Al4PAs3 (R3m, rhombohedral) (+1% biaxial strain in the (0001) plane) was studied in GGA-PBEsol, where its volume equals 22.6 Å³/atom.
Mg4Sn3GeN8 (P1, triclinic) was studied in SOGGA, where its volume equals 13.3 Å³/atom.
Within BLYP, HfSeH2 (R3m, rhombohedral) is found to have a volume of 12.7 Å³/atom.
OsGa3 (P42/mnm) was studied in PET-OMAD-S (machine-learned potential), where its volume equals 17.7 Å³/atom.
CsCl-type TiRu (-3% uniaxial strain along [111]) was studied in r2SCAN+SOC, where its volume equals 14.3 Å³/atom. Experimentally, unstrained TiRu (Pm-3m) has a volume of 14.47 Å³/atom (diffraction).
Fe2GaV (Fm-3m) (-1.5% biaxial strain in the (001) plane) was studied in r²SCAN, where its volume equals 11.1 Å³/atom.
Within SCAN+rVV10, ZrPd5Ga (P4/mmm) is found to have a volume of 15.8 Å³/atom.
Within revTPSS, Nb2MnRu (Fm-3m) is found to have a volume of 15.0 Å³/atom.